Compound; Symmetry; Case; Functional; Result; measured
BaO6PbSn2; P4/mmm, no. 123; -; PBE; "unit-cell parameter a 4.154 Å; lattice constant c 8.299 Å; crystal density 7.861 g/cm^3; mean nearest-neighbour (NN) spacing 2.243 Å"; -
HfNb2O8V; Cmmm, no. 65; uniaxial strain ∥ [001]: +1.6%; PBEsol; "unit-cell parameter a 6.628 Å; cell parameter along the b axis 6.718 Å; lattice constant c 6.173 Å; crystal density 6.563 g/cm^3; mean nearest-neighbour (NN) spacing 2.007 Å; shortest O–X distance (X in the first shell) 1.985 Å"; -
Tl4V2O7 (thallium pyrovanadate); P-3m1, no. 164; -; PBE+U; "unit-cell parameter a 6.092 Å; lattice constant c 7.941 Å"; a = 5.939, c = 7.732 Å (293 K, diffraction)
CdO6Zn5; Cm, no. 8; under biaxial strain of -4.5% in the (010) plane; PBE; "unit-cell parameter a 11.70 Å; cell parameter along the b axis 3.507 Å; lattice constant c 7.565 Å; crystal density 5.920 g/cm^3; mean nearest-neighbour (NN) spacing 1.993 Å; shortest O–X distance (X in the first shell) 1.955 Å"; -
Ge2Si4W3; Fmm2, no. 42; under biaxial strain of +1.6% in the (010) plane; r²SCAN; "unit-cell parameter a 4.671 Å; cell parameter along the b axis 13.73 Å; lattice constant c 8.053 Å; crystal density 10.41 g/cm^3; mean nearest-neighbour (NN) spacing 2.611 Å; shortest Si–X distance (X in the first shell) 2.590 Å"; -
B2 MnNi; -; at a pressure of 8 GPa; PBEsol; "unit-cell parameter a 2.831 Å; crystal density 8.318 g/cm^3; mean nearest-neighbour (NN) spacing 2.452 Å; shortest Mn–X distance (X in the first shell) 2.452 Å; maximum first-shell Mn–neighbour separation r_max 2.452 Å; volume change -3.926 %"; MnNi (Pm-3m) at ambient pressure: a = 2.98 Å (diffraction)
As5DyV8; Pmmn, no. 59; -; PBE; "unit-cell parameter a 3.339 Å; cell parameter along the b axis 12.14 Å; lattice constant c 10.78 Å"; -
Na5AgF6; P2/m; +1.6% uniaxial strain along [100]; PBE; "unit-cell parameter a 5.930 Å; cell parameter along the b axis 3.331 Å; lattice constant c 8.257 Å; crystal density 3.429 g/cm^3; mean nearest-neighbour (NN) spacing 2.352 Å; shortest Ag–X distance (X in the first shell) 2.454 Å"; -